DFT results

Zr3TaNb8 (R3m, no. 160) was studied in DFT (r2SCAN), where its lattice parameter along the a axis equals 5.505 Å, its c equals 27.04 Å, its density equals 8.409 g/cc, its nearest-neighbor distance averaged over all atoms equals 2.887 Å, its shortest Zr nearest-neighbour distance equals 3.161 Å and its longest Zr–neighbour distance in the first coordination sphere equals 3.420 Å.

Within DFT (PBEsol), Co4Al3Ge (Pmmm, no. 47) (uniaxial strain ε = -1% along [001]) is found to have a lattice parameter along the a axis of 2.865 Å, a cell parameter along the b axis of 3.995 Å, a c of 7.907 Å, a density of 7.144 g/cc, a nearest-neighbor distance averaged over all atoms of 2.419 Å and a shortest Al nearest-neighbour distance of 2.413 Å.

Within hybrid DFT (HSE06), BiAlO3 (R3m) is found to have a lattice parameter along the a axis of 5.367 Å, a c of 6.725 Å, a density of 8.433 g/cc and a nearest-neighbor distance averaged over all atoms of 1.932 Å. In experiments on BiAlO3 (perovskite, R3c), the density is 8.201 g/cm³ (from unit-cell volume).

Within DFT (r2SCAN), Co3CuAl4 (P4/mmm) is found to have a lattice parameter along the a axis of 2.822 Å, a c of 11.68 Å, a density of 6.216 g/cc, a nearest-neighbor distance averaged over all atoms of 2.458 Å, a shortest Cu nearest-neighbour distance of 2.552 Å and a longest Cu–neighbour distance in the first coordination sphere of 2.996 Å.

Within DFT (r2SCAN), YMn2Co2 (I4/mmm, no. 139) (under biaxial strain of -1% in the (110) plane) (remark: doubtful) is found to have a lattice parameter along the a axis of 3.908 Å, a c of 10.05 Å, a density of 6.850 g/cc, a nearest-neighbor distance averaged over all atoms of 2.418 Å, a shortest Y nearest-neighbour distance of 2.942 Å and a longest Y–neighbour distance in the first coordination sphere of 3.184 Å.

Ba4TiRu3O12 (R-3m, no. 166) was studied in DFT (r2SCAN), where its lattice parameter along the a axis equals 5.735 Å, its c equals 28.42 Å, its density equals 6.722 g/cc, its nearest-neighbor distance averaged over all atoms equals 2.162 Å, its shortest Ba nearest-neighbour distance equals 2.812 Å and its longest Ba–neighbour distance in the first coordination sphere equals 2.981 Å.

Within DFT (r2SCAN), AlGaB4 (Immm) is found to have a lattice parameter along the a axis of 3.027 Å, a cell parameter along the b axis of 5.243 Å, a c of 6.743 Å, a density of 4.343 g/cc and a nearest-neighbor distance averaged over all atoms of 1.968 Å.

Within DFT (r2SCAN), NaFeP (P4/nmm, no. 129) is found to have a lattice parameter along the a axis of 3.767 Å, a c of 6.635 Å, a density of 3.873 g/cc, a nearest-neighbor distance averaged over all atoms of 2.439 Å, a shortest Na nearest-neighbour distance of 2.917 Å and a longest Na–neighbour distance in the first coordination sphere of 3.767 Å.

In5Ga2PSb6 (R3m, no. 160) (under biaxial strain of -2% in the (0001) plane) was studied in DFT (r2SCAN), where its lattice parameter along the a axis equals 4.399 Å, its c equals 77.89 Å, its density equals 5.630 g/cc, its nearest-neighbor distance averaged over all atoms equals 2.678 Å, its shortest In nearest-neighbour distance equals 2.643 Å and its longest In–neighbour distance in the first coordination sphere equals 2.842 Å.

Within DFT (r2SCAN), La2Au4Zn2AlGa (C222) (remark: doubtful: the k-mesh, or the interpolation on it, may be too coarse) is found to have a lattice parameter along the a axis of 6.224 Å, a c of 6.106 Å and a shortest La nearest-neighbour distance of 3.341 Å.

Within DFT (r2SCAN), Pb7S3SeTe3 (R3m, no. 160) is found to have a lattice parameter along the a axis of 4.415 Å, a c of 75.56 Å, a density of 7.846 g/cc and a nearest-neighbor distance averaged over all atoms of 3.099 Å.

Ag2MgSiO4 (I-4, no. 82) (at a pressure of 4 GPa) was studied in hybrid DFT (HSE06), where its lattice parameter along the a axis equals 4.926 Å, its c equals 8.323 Å, its density equals 5.461 g/cc, its nearest-neighbor distance averaged over all atoms equals 1.849 Å, its shortest Mg nearest-neighbour distance equals 1.925 Å and its longest Mg–neighbour distance in the first coordination sphere equals 1.925 Å.

Within hybrid DFT (HSE06), palmierite-type Sr3V2O8 (under biaxial strain of +1% in the (10-10) plane) is found to have a lattice parameter along the a axis of 5.617 Å, a c of 20.26 Å, a density of 4.392 g/cc, a nearest-neighbor distance averaged over all atoms of 1.883 Å, a shortest O nearest-neighbour distance of 1.684 Å and a longest O–neighbour distance in the first coordination sphere of 1.710 Å. Experiment gives unstrained Sr3V2O8 (R-3m) a = 5.62, c = 20.113 Å (powder, 295 K, X-ray diffraction).

Within DFT (r2SCAN), InGaBi2 (C2/m, no. 12) is found to have a lattice parameter along the a axis of 6.964 Å, a cell parameter along the b axis of 5.425 Å, a c of 12.05 Å, a density of 8.793 g/cc, a nearest-neighbor distance averaged over all atoms of 2.890 Å and an interaxial angle β in the conventional cell of 92.13 deg.

Within DFT (PBEsol), Ce3Pt4Ge2Si2 (Immm, no. 71) is found to have a lattice parameter along the a axis of 3.987 Å, a cell parameter along the b axis of 4.191 Å, a c of 25.08 Å, a density of 11.11 g/cc, a nearest-neighbor distance averaged over all atoms of 2.600 Å and a shortest Ge nearest-neighbour distance of 2.460 Å.

ZrVMoGa4 (I-4m2, no. 119) was studied in DFT (r2SCAN), where its lattice parameter along the a axis equals 6.473 Å, its c equals 5.232 Å, its density equals 7.833 g/cc and its nearest-neighbor distance averaged over all atoms equals 2.595 Å.

SnZnGe2O6 (R3, no. 146) (ordered, space group R3, 100% unlike pairs) was studied in DFT (r2SCAN), where its lattice parameter along the a axis equals 5.241 Å, its c equals 13.27 Å, its density equals 6.710 g/cc and its nearest-neighbor distance averaged over all atoms equals 1.957 Å.

TaAs2 (C2/m, no. 12) (uniaxial strain ε = -1.5% along [010]) was studied in DFT (r2SCAN), where its lattice parameter along the a axis equals 9.388 Å, its cell parameter along the b axis equals 3.371 Å, its c equals 7.819 Å, its density equals 10.22 g/cc, its nearest-neighbor distance averaged over all atoms equals 2.598 Å and its shortest Ta nearest-neighbour distance equals 2.658 Å. In experiments on TaAs2 (C2/m), a = 9.329, b = 3.385, c = 7.753 Å (powder XRD, on the paper's own axes). In experiments on unstrained TaAs2 (NbAs2 type, C2/m), the density is 10.34 g/cm³ (X-ray density, X-ray diffraction).

Au6Sn5 (C2/c, no. 15) (under biaxial strain of +0.75% in the (001) plane) was studied in DFT (r2SCAN), where its lattice parameter along the a axis equals 12.23 Å, its cell parameter along the b axis equals 7.757 Å, its c equals 10.57 Å, its density equals 11.84 g/cc, its nearest-neighbor distance averaged over all atoms equals 2.790 Å and its shortest Sn nearest-neighbour distance equals 2.750 Å.

Within r2SCAN+D3(BJ), C3H5N3O4 (Cc) (at 1.5 GPa) (remark: doubtful: two programs disagree under rVV10) is found to have a lattice parameter along the a axis of 3.369 Å. As measured, C3H5N3O4 (Cc) has a = 3.622, b = 17.385, c = 9.026 Å (single crystal, 173 K, single-crystal X-ray diffraction, on the paper's own axes).

La2CoPt3Ge4 (P-4m2, no. 115) (spin-polarized, FM) was studied in DFT (PBEsol), where its lattice parameter along the a axis equals 4.284 Å, its c equals 10.12 Å, its density equals 10.84 g/cc and its nearest-neighbor distance averaged over all atoms equals 2.647 Å.

Within DFT (r2SCAN), Ca8Ni3Pt (Pm, no. 6) (uniaxial strain ε = -0.8% along [001]) is found to have a lattice parameter along the a axis of 5.977 Å, a cell parameter along the b axis of 4.053 Å, a c of 14.46 Å, a density of 3.280 g/cc, a nearest-neighbor distance averaged over all atoms of 2.746 Å and a shortest Ni nearest-neighbour distance of 2.348 Å.

Within HSE06+D3, skippenite (Bi2Se2Te) (R-3m, no. 166) (uniaxial strain ε = +2.4% along [0001]) is found to have a lattice parameter along the a axis of 4.205 Å, a c of 30.85 Å, a density of 7.420 g/cc, a nearest-neighbor distance averaged over all atoms of 2.928 Å, a shortest Bi nearest-neighbour distance of 2.853 Å and a longest Bi–neighbour distance in the first coordination sphere of 3.226 Å. In experiments on unstrained Bi2Se2Te (tetradymite structure, R-3m), the density is 7.94 g/cm³ (from X-ray cell). In experiments on unstrained Bi2Se2Te (R-3m), a = 4.183, c = 29.137 Å (diffraction).

Cr5B3 (I4/mcm, no. 140) (under biaxial strain of +0.75% in the (001) plane) was studied in DFT (r2SCAN), where its lattice parameter along the a axis equals 5.451 Å, its c equals 9.816 Å, its density equals 6.660 g/cc, its nearest-neighbor distance averaged over all atoms equals 2.085 Å, its shortest B nearest-neighbour distance equals 1.818 Å and its longest B–neighbour distance in the first coordination sphere equals 2.454 Å. In experiments on unstrained Cr5B3 (tetragonal, I4/mcm), a = 5.473 Å.

InSbF6 (C2/m, no. 12) (uniaxial strain ε = +1.5% along [100]) was studied in hybrid DFT (HSE06), where its lattice parameter along the a axis equals 10.46 Å, its cell parameter along the b axis equals 6.027 Å, its c equals 6.010 Å, its density equals 3.785 g/cc, its nearest-neighbor distance averaged over all atoms equals 2.099 Å and its shortest In nearest-neighbour distance equals 2.087 Å.

Within HSE06+D3, ZrSn2PtSe8 (P2/m, no. 10) (at a pressure of 1 GPa) is found to have a lattice parameter along the a axis of 6.091 Å, a cell parameter along the b axis of 7.419 Å, a c of 6.543 Å, a density of 6.489 g/cc, a nearest-neighbor distance averaged over all atoms of 2.581 Å and a shortest Se nearest-neighbour distance of 2.487 Å.

LaYScGaC (Pmmm, no. 47) (under biaxial strain of -0.8% in the (001) plane) was studied in DFT (r2SCAN), where its lattice parameter along the a axis equals 4.500 Å, its cell parameter along the b axis equals 4.963 Å, its c equals 15.19 Å, its density equals 5.206 g/cc, its nearest-neighbor distance averaged over all atoms equals 2.567 Å and its shortest Sc nearest-neighbour distance equals 2.250 Å.

Mn2CrGeS6 (R3, no. 146) (uniaxial strain ε = +1.5% along [0001]) was studied in DFT (PBEsol), where its lattice parameter along the a axis equals 5.850 Å, its c equals 15.91 Å, its density equals 4.508 g/cc, its nearest-neighbor distance averaged over all atoms equals 2.276 Å, its shortest Ge nearest-neighbour distance equals 2.393 Å and its longest Ge–neighbour distance in the first coordination sphere equals 2.473 Å.

Nb2VN3 (Cm, no. 8) (uniaxial strain ε = +1.2% along [100]) was studied in DFT (r2SCAN), where its lattice parameter along the a axis equals 12.14 Å, its cell parameter along the b axis equals 2.908 Å, its c equals 7.404 Å, its density equals 7.668 g/cc, its nearest-neighbor distance averaged over all atoms equals 2.132 Å and its shortest N nearest-neighbour distance equals 2.080 Å.

Li2HPS4 (P1, no. 1) (uniaxial strain ε = -1% along [100]) was studied in hybrid DFT (HSE06) (remark: doubtful: two programs disagree under PBEsol), where its lattice parameter along the a axis equals 5.332 Å, its cell parameter along the b axis equals 5.507 Å, its shortest H nearest-neighbour distance equals 1.349 Å and its longest H–neighbour distance in the first coordination sphere equals 1.349 Å.

Within DFT (r2SCAN), In3Al2BP6 (P3m1) (at 4.5 GPa) is found to have a lattice parameter along the a axis of 3.853 Å, a c of 19.18 Å, a density of 4.008 g/cc, a nearest-neighbor distance averaged over all atoms of 2.295 Å, a shortest B nearest-neighbour distance of 1.922 Å and a longest B–neighbour distance in the first coordination sphere of 1.922 Å.

Pd3Cu3Au2 (Cmmm) (-1% biaxial strain in the (001) plane) was studied in DFT (r2SCAN), where its lattice parameter along the a axis equals 7.383 Å, its cell parameter along the b axis equals 7.765 Å, its c equals 3.995 Å, its density equals 13.11 g/cc, its nearest-neighbor distance averaged over all atoms equals 2.650 Å and its shortest Cu nearest-neighbour distance equals 2.619 Å.